Computed values

## Ti2Ta2NbCo5 in P4/mmm, -1.5% biaxial strain in the (110) plane
PBE results
remark: doubtful
strain energy per atom: 3.669 meV atom⁻¹

## Ca2ZnBi2 in Ibam
PET-MAD-S 1.6 (machine-learned potential) results
Voigt–Reuss–Hill shear modulus: 19.13 GPa
VRH-averaged elastic modulus E: 48.70 GPa
polycrystalline Poisson's ratio ν (Hill average): 0.273
polycrystalline longitudinal elastic wave velocity vl: 3.125 km/s
polycrystalline shear wave velocity: 1.747 km/s
θD from the mean sound velocity: 186.7 K

## CuAu-I ordered GaInAs2 in P-4m2, at 1.5 GPa
MACE-MPA-0 (machine-learned potential) results
cell volume per atom: 26.1 Å³/atom

## SnSSe, sheet
HSE03 results
valence band maximum below the vacuum level: 6.62 eV

## indium monotelluride in Fm-3m
PBE results
cell volume per atom: 31.1 Å³/atom
expt.: volume 29.22 Å³/atom (diffraction)

## In3AlO6 in R3
HSE06@PBE results
theoretical Eg: 3.06 eV

## B-tantala in C2/c, +2.4% biaxial strain in the (001) plane
SevenNet-0 (machine-learned potential) results
cell volume per atom: 12.8 Å³/atom
expt.: unstrained Ta2O5 (Pmmm): volume 12.73 Å³/atom (diffraction)

## Mg3Al2N4 in C2/c, +3% uniaxial strain along [001], other dimensions held
PBE0 results
theoretical minimum direct band gap: 4.366 eV

## ZrVN2 in P4/mmm
PBEsol results
DOS near EF (about ±0.2 eV): 0.734 states/eV per atom
average vF: 4.220 10⁵ m/s
spin polarisation near the Fermi level: 33.75 %
largest single-site spin moment (m_max): 0.723 Bohr magnetons

## Co2GeSi in P2_1, +1.5% uniaxial strain along [100]
PBE results
longest Co–neighbour distance in the first coordination sphere: 2.858 Å
mean transverse normal strain: -0.455 %

## Sr3CoIrO6 in R-3c, +3% biaxial strain in the (0001) plane
PBEsol results
DOS near EF (about ±0.4 eV): 0.462 states/eV per atom
spin polarisation near the Fermi level: -57.20 %
largest single-site spin moment (m_max): 2.603 Bohr magnetons
strain energy per atom: 16.84 meV atom⁻¹
half-trace of the in-plane stress tensor (compression negative): 6.720 GPa
expt.: unstrained Sr3CoIrO6 (R-3c): ordered moment 3.6 μB (for Co, 4 K, neutron powder diffraction)

## InAlO3 in P63/mmc
MACE-MPA-0 (machine-learned potential) results
formation energy from the elements: -2.43 eV per atom

## Cd3Zn3S5Se in P3m1
PBEsol results
formation energy from the elements: -0.67 eV per atom

## α-cesium lead triiodide in Pm-3m, at 2 GPa
HSE06@PBE results
theoretical minimum direct band gap: 1.365 eV

## Mg3GeO4 in Cmmm
PBE+D3(BJ) results
formation energy from the elements: -2.28 eV per atom

## HfSi2O6 in C222, +4.5% shear strain between [001] and [100]
PBE results
average electron effective mass: 0.58 m_0